First-principles data

| formula | space group | system | theory | remark | result | expt. |
|---|---|---|---|---|---|---|
| HgZn2SeTe2 | Imm2 | +1% uniaxial strain along [010] | PBEsol | - | volume 28.2 Å^3/atom | - |
| ZrRu2Si | #225 | at 3 GPa | PBEsol | without LO-TO splitting | highest phonon wavenumber at q = 0 (without LO–TO splitting) 267 cm⁻¹ | - |
| CaZn2PI3 | #6 | - | PET-OMAD-S+D3(BJ) (machine-learned potential) | - | formation energy per atom -0.92 eV/atom | - |
| Hf2SnS3Se3 | #156 | - | rVV10 | - | bulk modulus 37 GPa | - |
| K2PtP2 | #63 | - | r²SCAN | - | minimum optical phonon frequency ω_min at the Γ point (imaginary modes negative) 28.82 cm⁻¹ | - |
| ZrO2 | Pca21 | -1% biaxial strain in the (010) plane | DSH | - | calculated bandgap energy 6.49 eV | unstrained ZrO2 (P21/c): band gap 5.5 eV |
| LiCu3TiTe4 | #215 | +3% biaxial strain in the (111) plane | HLE16 | - | calculated bandgap energy 1.11 eV | unstrained LiCu3TiTe4 (P-43m): band gap 1.34 eV (powder, diffuse reflectance) |
| RbLiZnF6 | P312 | -1.5% uniaxial strain along [0001] | PET-OMAD-S (machine-learned potential) | without LO-TO splitting | highest phonon wavenumber at q = 0 (without LO–TO splitting) 471 cm⁻¹ | - |